Calculated properties

compound & symmetry & functional & computed bandgap [eV] & lab value \\
\hline
orthorhombic CaCl2 & Pnnm & GW (G₀W₀@PBE) & 8.57 & band gap 10.5 eV (single crystal, XPS and quantum yield) \\
SnKAs & P6_3mc, no. 186 & HSE06@PBE & 0.78 & band gap 0.65 eV (powder, diffuse reflectance) \\